Calculated properties

| Crystal | Symmetry | Case | Functional | Remark | Result | experiment |
|---|---|---|---|---|---|---|
| Y2FeCoGe4 | C2 | C2 order | HSE06 hybrid DFT | doubtful: it includes the strain energy of another functional's geometry | E − E(Amm2 ordering) -3.242 meV/atom | - |
| CGe6PbSi6 | Cm | (001) biaxial strain, ε = -1% | r2SCAN meta-GGA | - | distance from Si to its farthest first-shell neighbor 2.440 Å; strain perpendicular to the (001) plane 0.431 % | - |
| rock-salt GaN | Fm-3m | +0.75% biaxial strain in the (110) plane | HSE06 hybrid DFT | - | volume per atom 9.4 Å3/atom | unstrained GaN (P63mc): volume = 11.52 Å³/atom (diffraction) |
| Pd7Ta | I4/mmm | (110) biaxial strain, ε = -1.5% | TM | - | calculated band-gap energy 0.00 eV | - |
| Cd3SSe6Zn4 | Cm | +1.5% [010] uniaxial strain, lateral dimensions fixed | PET-OMat-S (machine-learned potential) | - | strain energy 1.477 meV/atom; tension-positive uniaxial stress 1.210 GPa | - |
| BaO3Sr2 | C2/c | - | r²SCAN+D4 | - | directional harmonic mean hole mass ⟨1/m_h*⟩⁻¹ 1.709 m0; E − E(Immm ordering) -0.576 meV/atom | - |
| CdPb2SnTe4 | R3m | at p = 2 GPa | HSE06 hybrid DFT | - | a-axis lattice constant 4.451 Å; lattice constant c 43.21 Å; ρ 7.766 g/cc; mean nearest-neighbour (NN) spacing 3.112 Å; shortest Sn–neighbor distance in the first coordination shell 3.123 Å; distance from Sn to its farthest first-shell neighbor 3.131 Å | - |
| AlN3ScY | Imm2 | - | DFT (PBEsol) | - | ρ 4.911 g/cc; mean nearest-neighbour (NN) spacing 2.152 Å; a-axis lattice constant 3.141 Å; unit cell dimension b 4.627 Å; lattice constant c 9.440 Å; ⟨d_NN⟩ (Al site, 6-fold coordination) 2.188 Å | - |
| SSe6TeTi4 | P1 | fixed Mo4Se6TeS cell | rev-vdW-DF2 | - | density of states within about 0.4 eV of the Fermi energy 0.355 states/eV per atom | - |
| MoO6Sr3 | P2_1/c | (100) biaxial strain, ε = +2% | r2SCAN meta-GGA | - | strain energy 5.766 meV/atom; average in-plane normal stress (+ tensile, − compressive) 3.373 GPa | - |
| AgNi4Pt3 | P2/m | - | r2SCAN meta-GGA | - | net magnetization 0.48 Bohr magnetons per atom | - |
| In3NP2 | P3m1 | (0001) biaxial strain, ε = -1.6% | PBEsol+D3(BJ) | - | calculated band-gap energy 0.00 eV | - |
| Zr4N2O5 | I4cm | - | MACE-MPA-0 (machine-learned potential) | - | lowest zone-centre optic mode frequency (negative when imaginary) 108.3 cm⁻¹ | - |
| GeMn3 | Pm-3m | uniaxial strain ε = -1.5% along [001] | DFT (PBEsol) | - | density of states within about 0.2 eV of the Fermi energy 1.118 states/eV per atom; mean magnitude of the group velocity on the Fermi surface 1.884 10⁵ m/s; spin polarisation near the Fermi level 61.01 %; maximum local spin moment 1.677 μ_B; magnetocrystalline anisotropy energy (positive for an easy axis) 0.035 meV/atom; uniaxial magnetocrystalline anisotropy constant K_u (positive for easy axis) 0.478 MJ/m³ | GeMn3 (P63/mmc): ordered moment = 2.5 μB (for Mn, roughly, at 100 K, by neutron diffraction, on a powder); unstrained GeMn3 (D0_22, I4/mmm): magnetic anisotropy constant = 0.91 MJ/m³ (298 K) |
| C11H13ClN2O | P-1 | - | HSE06+D3 | - | calculated band-gap energy 4.17 eV | - |
| BiLaO6Zn2 | R-3 | - | DFT (PBEsol) | - | lowest zone-centre optic mode frequency (negative when imaginary) 79.71 cm⁻¹ | - |
| In5BiSe4 | Immm | - | r2SCAN meta-GGA | - | density of states within about 0.2 eV of the Fermi energy 0.392 states/eV per atom; shear modulus (VRH average) 19.92 GPa; Hill-averaged Young's modulus 53.04 GPa; Poisson's ratio (Voigt–Reuss–Hill average) 0.331; polycrystalline longitudinal sound velocity 3.377 km/s; aggregate shear-wave velocity V_S 1.696 km/s | - |
| As2Ga3N | I-4m2 | - | PET-OMAD-S (machine-learned potential) | - | lowest zone-centre optic mode frequency (negative when imaginary) 65.96 cm⁻¹ | - |
| BS2SeY4 | Cmmm | - | DFT (PBEsol) | - | density of states within about 0.4 eV of the Fermi energy 0.300 states/eV per atom | - |
| SSeSn10Te8 | C2/m | - | PET-OMat-S (machine-learned potential) | - | volume per atom 31.7 Å3/atom | - |
| Br3HgK | Pm-3m | - | DFT-LDA | - | lowest zone-centre optic mode frequency (negative when imaginary) -42.61 cm⁻¹ | - |
| Pb5SrTe6 | C2/m | - | r2SCAN meta-GGA | - | directional harmonic mean hole mass ⟨1/m_h*⟩⁻¹ 0.224 m0 | - |
| CsCl-type AlIr | - | - | OFR2 | doubtful: the average over energy may be far from the value at the Fermi level itself, and can even change the other way | density of states within about 0.2 eV of the Fermi energy 0.304 states/eV per atom | - |
| FeMnPdPt | Imm2 | - | PBEsol+DMFT | - | largest persistent d-electron local moment in the paramagnet 3.690 μ_B; highest instantaneous on-site magnetic moment of the d electrons 3.829 μ_B | - |
| Ti2V6Zr | C2/m | - | AM05 | - | density of states within about 0.2 eV of the Fermi energy 1.587 states/eV per atom | - |
| VPtSSe3 | P3m1 | on the lattice of TaPtSSe3 | rVV10 | - | density of states within about 0.2 eV of the Fermi energy 0.542 states/eV per atom; spin polarisation near the Fermi level 69.65 %; maximum local spin moment 1.295 μ_B | - |
| CdSnO2 | Pmm2 | - | HSE06+D3(BJ) | - | calculated minimum vertical band gap 1.204 eV | - |
| ordered Mg0.25Cd0.75O | P-4m2 | - | HSE12 | - | calculated band-gap energy 1.99 eV | - |
| AlAs2In2N | P-3m1 | - | PET-OMAD-S (machine-learned potential) | - | volume per atom 17.6 Å3/atom | - |
| β-FeSi2 | - | - | GLLB-SC | - | calculated minimum vertical band gap 1.275 eV | smallest direct gap = 0.89 eV (β, 85 K, optical measurements) |
| Rb4NaH5 | R-3m | - | SevenNet-0 (machine-learned potential) | - | bulk elastic modulus 14 GPa | - |
| Hf2CoCu3Al2 | P3m1 | - | DFT (PBEsol) | - | density of states within about 0.2 eV of the Fermi energy 0.530 states/eV per atom | - |